Simulation summary

HfO₆Pb₂Ti (Pmm2, no. 25) was studied in PET-MAD-S 1.6 (machine-learned potential), where its V/N equals 13.6 Å³ per atom.

cubic double perovskite Ba₂BiO₆Ta (-0.8% (001) biaxial strain) was studied in PET-OMAD-S (machine-learned potential), where its V/N equals 15.6 Å³ per atom.

AlO₆ScY₂ (P-6m2, no. 187) (lattice fixed to that of ScIn₂AlO₆) was studied in DFT-PBE, where its G_VRH equals 78.11 GPa, its modulus of elasticity (Hill average) equals 207.2 GPa, its elastic stiffness constant C11 equals 308.0 GPa, its elastic stiffness constant C12 equals 180.8 GPa and its elastic stiffness constant C13 equals 134.8 GPa.

Within DFT-PBEsol, PdIr (R-3m) is found to have an a-axis length of 2.725 angstrom, a unit-cell parameter c of 26.62 angstrom, a crystal density of 17.38 g/cc, a mean NN distance of 2.690 angstrom, a min. Pd–1NN distance of 2.725 angstrom and a longest Pd bond length in the first coordination shell of 2.762 angstrom.

Within DFT-PBEsol, Al₃As₃V₂ (R32, no. 155) (nonmagnetic calculation) is found to have an a-axis length of 6.803 angstrom, a unit-cell parameter c of 9.118 angstrom, a crystal density of 5.557 g/cc and a mean NN distance of 2.534 angstrom.

O3-CoNaO₂ (R-3m, no. 166) was studied in DFT-PBEsol, where its V/N equals 9.3 Å³ per atom.

F₂HY (P4/mmm, no. 123) was studied in DFT-PBE, where its bulk modulus equals 58 GPa.

Within GFN1-xTB (tight binding), AlGa₅P₆ (Cm, no. 8) is found to have a V/N of 22.3 Å³ per atom.

O₅Ta₂ (Pmm2, no. 25) (under uniaxial strain of +1% in the [001] direction) was studied in mBJ, where its reciprocal of the direction-averaged inverse hole effective mass equals 2.041 m0.

Within PET-OMAD-S (machine-learned potential), CuAu-ordered Al₀.₅Ga₀.₅N (P-4m2, no. 115) is found to have a V/N of 10.9 Å³ per atom.

Within DFT-r2SCAN, defect chalcopyrite HgGa2Se4 (I-4) (-2% biaxial strain in the (110) plane) is found to have a calculated Eg of 1.32 eV. In experiments on unstrained HgGa2Se4 (I-4), the band gap is 1.95 eV.

Within DFT-PBEsol, orthorhombic LaO₄Ta (+3.6% (001) biaxial strain) is found to have a calculated smallest direct gap of 3.299 eV.